Simulation summary

monoclinic C2H6Cd (P21/c) by rVV10 => calculated direct band gap 3.608 eV
Ag6Si2O7 (P2/c), +3% uniaxial strain along [010] by GW (G0W0@PBEsol) => calculated direct band gap 1.409 eV, median of the optical transition energies 6.878 eV
scheelite-type VLuO4 (I41/a), +1.6% equibiaxial strain in (001), other strain components zero by DD-RSH-CAM => calculated direct band gap 5.521 eV [experiment: VLuO4 (I41/amd): optical gap = 3.76 eV (at an unstated temperature, by optical absorption, on a single crystal)]
Ta3N5 (Cmcm), +3% uniaxial strain along [001], other dimensions held by hybrid DFT (HSE06) => calculated direct band gap 2.423 eV
orthorhombic SbNO2Cl6 (Cmmm) by r²SCAN50 => calculated direct band gap 5.211 eV
trigonal AlAuBaF6 (P312), pressurized to 1.5 GPa by evGW0@r²SCAN => calculated direct band gap 5.330 eV
Al5As4P (I-4) by GW (G0W0@r²SCAN) => calculated direct band gap 2.737 eV
monoclinic SO3 (P21/c) by DD-RSH-CAM => calculated direct band gap 10.79 eV, median of the optical transition energies 16.82 eV
HP1-SiS2, shear strain of +2.4% between the [010] and [100] directions by N12-SX => calculated direct band gap 4.571 eV, hole eff. mass (directional harmonic avg.) 1.618 m_e
C2H9N4O4As (Cc) by DFT-LDA => calculated direct band gap 4.780 eV
cubic Sc4C3 (I-43d), (110)-plane biaxial strain: -2.4% by r²SCAN-L => calculated direct band gap 0.384 eV
orthorhombic Sr4SeTe3 (Cmmm) by DFT (r2SCAN) => calculated direct band gap 2.149 eV
rhombohedral MgB2GeO6 (R-3), pressurized to 2 GPa by hybrid DFT (HSE06) => calculated direct band gap 6.950 eV, median of the optical transition energies 14.56 eV
monoclinic SnMgAg2Se2Te2 (C2) by optPBE-vdW (remark: doubtful: the gap is so narrow that the bands may be crossed or inverted) => calculated direct band gap 0.052 eV
Ti2Pt2InSb (I-42d), +2.4% biaxial strain in the (001) plane by hybrid DFT (HSE06) => calculated direct band gap 1.149 eV, strain energy E_s 14.23 meV per atom, average in-plane stress (σ_xx + σ_yy)/2 (tensile > 0) 4.939 GPa
ScInAl2N4 (Cmmm) by SCAN+rVV10 => calculated direct band gap 3.017 eV
stannite Cu2ZnGeSe4 (I-42m), +1% biaxial strain in the (100) plane by hybrid DFT (HSE06) => calculated direct band gap 0.828 eV, strain energy E_s 1.073 meV per atom, average in-plane stress (σ_xx + σ_yy)/2 (tensile > 0) 0.772 GPa [experiment: unstrained Cu2ZnGeSe4 (I-4): band gap = 1.38 eV (powder, diffuse reflectance)]
tetragonal Ga2TeSe4 (I4/m), -1% [001] uniaxial strain by DFT (PBEsol) => calculated direct band gap 1.489 eV
trigonal ZnBaO2 (P3121), (10-10)-plane biaxial strain: -1.6% by optB88-vdW => calculated direct band gap 2.566 eV
tetragonal Na2K2PoTe (P4/nmm) by hybrid DFT (HSE06) => calculated direct band gap 2.160 eV
monoclinic SnSi5N8 (Pm) by evGW@r²SCAN => calculated direct band gap 5.668 eV, median of the optical transition energies 12.05 eV
alpha-SnO by DFT (r2SCAN) (remark: doubtful: the gap is so narrow that the bands may be crossed or inverted) => calculated direct band gap 2.166 eV [experiment: smallest direct gap = 2.5 eV]
monoclinic C12H8AgN5O3 (C2) by HSE06+D3(BJ) => calculated direct band gap 3.330 eV, hole eff. mass (directional harmonic avg.) 4.119 m_e
trigonal NiBaO2 (P3121), 120° magnetically ordered state by hybrid DFT (HSE06) => calculated direct band gap 2.841 eV, largest local spin magnetic moment μ_spin 1.635 Bohr magnetons
Zn2In2As2SeS (Pm), +2.25% shear strain between [100] and [010] by PBE0 => calculated direct band gap 1.517 eV, median of the optical transition energies 5.851 eV
trigonal PtHf2Zr2Se10 (P3m1) by HSE12s => calculated direct band gap 1.479 eV
Sr2ScTaO6 (P4/mmm), on the lattice of Ba2ScTaO6 by hybrid DFT (HSE06) => calculated direct band gap 2.935 eV
orthorhombic Au2PbSiSe4 (I222) by MS0 => calculated direct band gap 1.610 eV
C3H20Cl2N2O5Pt (P-1), at 1 GPa by GW (G0W0@r²SCAN) => calculated direct band gap 4.704 eV
C4Cl3CoO4Ge (R3) by optB88-vdW => calculated direct band gap 2.805 eV
triclinic C3I6 (P-1) by sX-LDA => calculated direct band gap 1.289 eV
orthorhombic Al2Se3 (Pna21), pressurized to 6 GPa by PBE0 => calculated direct band gap 2.429 eV [experiment: Al2Se3 (wurtzite, P63mc) at ambient pressure: band gap = 3.1 eV (298 K)]